compound & symmetry & system & experimental value & theory & remark & result \\
\hline
TiPbCu$_2$O$_4$ & I$\bar{4}$m2 & - & - & DFT (PBEsol) & - & V/N 12.6 Å^3/atom \\
LiCa2In & Fm-3m & - & - & PBE+D3(BJ) & - & elastic stiffness coefficient c$_{44}$ 32.77 GPa; Poisson's ratio from the Hill-averaged bulk and shear moduli 0.214; aggregate compressional wave velocity V$_P$ 4.401 km s⁻¹; v$_t$ (polycrystal) 2.656 km s⁻¹; Debye characteristic temperature from elastic data 290.0 K \\
In$_4$Te$_2$SeS & - & 2D form, +1.5% uniaxial strain along a shortest lattice vector & - & DFT (LDA) & doubtful & conduction band minimum below the vacuum level 4.71 eV \\
ordered Sc$_{0.5}$In$_{0.5}$N & P3m1 & - & - & DFT (PBE) & - & m$_e$* 0.21 m_e \\
Ni$_7$Pt$_2$Fe$_2$Mn & Pmmm & - & - & MACE-MPA-0 (machine-learned potential) & without LO-TO splitting & highest-frequency Γ mode without LO–TO splitting 263 1/cm \\
SnSrN$_2$ & P4/nmm & - & - & DFT (PBEsol) & doubtful: it includes the strain energy of another functional's geometry & formation energy -0.36 eV atom⁻¹ \\
WCr2B3 & Cmcm & - & - & DFT (r2SCAN) & - & density of states N(E) averaged over approximately E$_F$ ± 0.4 eV 0.571 states/eV per atom \\
MoTiN$_2$ & P$\bar{6}$m2 & - & - & DFT (PBE) & - & formation energy -1.09 eV atom⁻¹ \\
AlGa$_2$As$_3$ & Imm2 & +1.6% biaxial strain in the (001) plane, other dimensions held & - & DFT (LDA) & - & calculated lowest direct bandgap 0.386 eV \\
Co$_2$YSi & P6$_3$/mmc & - & - & DFT (PBE) & - & magnetic moment 0.00 Bohr magnetons per atom \\
LuRu3C & Pm-3m & +2.4% biaxial strain in the (110) plane, other dimensions held & - & SevenNet-0 (machine-learned potential) & - & strain energy 22.48 meV/atom; mean in-plane stress σ$_∥$ (positive = tensile) 10.04 GPa \\
Al$_2$GaCaAs & P3m1 & -3% uniaxial strain along [0001], other dimensions held & - & DFT (PBE) & - & average nearest-neighbor distance 2.635 angstrom; min. Ca–1NN distance 2.979 angstrom; longest Ca–neighbour distance in the first coordination sphere 3.058 angstrom \\
MgBaS$_2$ & R$\bar{3}$m & - & - & DFT (PBEsol) & - & V/N 24.1 Å^3/atom \\
anti-CdI2-type dititanium monoxide & - & +1% biaxial strain in the (0001) plane & - & DFT (PBE) & - & density of states N(E) averaged over approximately E$_F$ ± 0.2 eV 0.365 states/eV per atom \\
trimanganese silicide & Pm$\bar{3}$m & - & Mn3Si (Fm-3m): volume 11.71 Å³/atom (diffraction) & PW91 & - & V/N 11.6 Å^3/atom \\
MoSi2-type Hf2Cu & I4/mmm & - & volume 18.64 Å³/atom (diffraction) & DFT (PBEsol) & - & V/N 18.0 Å^3/atom \\